DFT results

SCAN gives the (010) surface of GaAlS3 in Pnma (7.1 Å film) (remark: doubtful: it includes the strain energy of another functional's geometry) an E$_{surf}$ of 0.5 J m⁻².
DFT (r2SCAN) predicts that Ir$_{8}$Hf in I4/mmm has a density of states within about 0.2 eV of the Fermi energy of 1.091 states/eV per atom.
MACE-MPA-0 (machine-learned potential) gives Al$_{2}$In$_{4}$AsSb$_{5}$ in C2 a polycrystalline shear modulus in the Voigt-Reuss-Hill approximation of 19.63 GPa, a Young's modulus E in the Hill approximation of 51.39 GPa, a highest phonon frequency at q = 0 for the cell used in the calculation of 302.1 cm^-1, a Poisson's ratio (Voigt–Reuss–Hill average) of 0.309, an empirically predicted hardness H$_{V}$ of 2.964 GPa and a longitudinal sound velocity v$_{l}$ (polycrystalline) of 3.737 km/s.
DFT (r2SCAN) gives LaY2Sc2 in P4/mbm an average volume per atom of 31 Å^3/atom.
hybrid DFT (HSE06) gives a W-on-Ti substitution (W$_\text{Ti}$) in GaRhIrTi in I$\bar{4}$m2 (1 of 8 replaced) a density of states within about 0.4 eV of the Fermi energy of 0.246 states/eV per atom.
DFT-PBEsol predicts that a Pb-on-Si substitution (Pb$_\text{Si}$) (4-fold site) in AlPt$_{4}$La$_{2}$Si$_{3}$ in C222 (1 of 9 replaced) has an energy of substitution of 1.6 eV.
vdW-DF3-opt1 predicts that Bi$_{8}$Zn$_{3}$La$_{4}$ in Fmm2 has a calculated ε(lowest unoccupied) − ε(highest occupied) of 0.000 eV.
r2SCAN+SOC predicts that the (100) surface of Ti2Te3 in C2/m (12.0 Å film) has a work function of 4.4 eV.
DFT-PBEsol predicts that Pd$_{5}$V$_{4}$ in I4/mmm has a calculated E$_{gap}$ of 0.0 eV.
HISS predicts that a sheet of BSe in Fmm2 (3 layers) has a calculated lowest direct band-gap energy E$_{dir}$ of 4.350 eV.
DFT (r2SCAN) predicts that the (001) surface plane of Ni$_{4}$ScAs$_{2}$ in P4$_{2}$/mnm (3.7 Å thick film) has a work function of 4.6 eV.
BEEF-vdW gives a neutral vacancy on the Te sublattice (V$_\text{Te}$) (site 1 of 3) in ordered PbSe$_{0.25}$Te$_{0.75}$ in C2/m (48-atom supercell, elemental reference states) (remark: doubtful: it includes the strain energy of another functional's geometry) an E$_{f}$ of 2.0 eV.
PBEsol+D3(BJ) gives a sheet of Sb2SSeI2 in Pm (2 layers) a calculated E$_{gap}$ of 1.0 eV.
DFT-PBEsol gives the (001) surface plane of Al$_{8}$Rh$_{2}$Fe in Immm (5.3 Å thick film) (remark: not the ground state) a density of states within about 0.2 eV of the Fermi energy of 0.387 states/eV per atom and a maximum spin magnetic moment on a single atom of 0.505 μ_B.
DFT (r2SCAN) predicts that a Mg-on-In substitution (Mg$_\text{In}$) (next to 2 As and 2 P) in GaIn$_{5}$P$_{4}$As$_{2}$ in P$\bar{4}$m2 (1 of 10 replaced) has a calculated max. energy gap near E$_{F}$ of 0.833 eV and a calculated ε(lowest unoccupied) − ε(highest occupied) of 0.000 eV.
MACE-MPA-0 (machine-learned potential) predicts that the (100) surface plane of RhNbBaAs$_{2}$ in I$\bar{4}$m2 (6.1 Å thick film) has an E$_{surf}$ of 1.1 J m⁻².
WC gives an Ir-on-Co substitution (Ir$_\text{Co}$) (next to 4 Al and 4 Co) in AlCo$_{3}$ in Fm$\bar{3}$m (1 of 24 replaced) a density of states within about 0.4 eV of the Fermi energy of 1.184 states/eV per atom, a spin polarization around the Fermi energy of -64.32 %, a net spin magnetic moment per cell of 31.39 μ_B and a maximum spin magnetic moment on a single atom of 1.740 μ_B.
DFT (r2SCAN) gives Co$_{2}$Ag$_{2}$TeO$_{6}$ in C2/m an average bond length from Co to its 6 closest atoms of 2.098 Å.
BLYP+D3(BJ) predicts that the (100) surface plane of Ca$_{2}$RbCl$_{5}$ in Immm (6.3 Å thick film) (remark: doubtful: it includes the strain energy of another functional's geometry) has an E$_{surf}$ of 0.6 J m⁻².
DFT (r2SCAN) predicts that AuSr$_{2}$N in R$\bar{3}$m has an average volume per atom of 24 Å^3/atom. Experiment gives AuSr2N (Cmcm) a volume of 23.61 Å³/atom (diffraction).
DFT (r2SCAN) predicts that a neutral vacancy on the Sn sublattice (V$_\text{Sn}$) in SnAuHf$_{4}$N$_{2}$ in P$\bar{6}$m2 (calculated in a cell of 32 atoms) has a density of states within about 0.4 eV of the Fermi energy of 0.397 states/eV per atom.
DFT-PBEsol predicts that the (10$\bar{1}$0) surface plane of CaAs in P$\bar{6}$2m (4.5 Å thick film) (remark: doubtful: the gap is so narrow that the bands may be crossed or inverted) has a calculated E$_{gap}$ of 0.0 eV.
DFT-PBEsol predicts that a Zn-on-Cu substitution (Zn$_\text{Cu}$) in Cu$_{3}$LaO$_{4}$ in Pm$\bar{3}$n (1 of 12 replaced) has an energy of substitution of -0.9 eV.
r2SCAN-L gives In2PAs in Pca21 (remark: doubtful: the gap is so narrow that the bands may be crossed or inverted) a calculated E$_{gap}$ of 0.0 eV.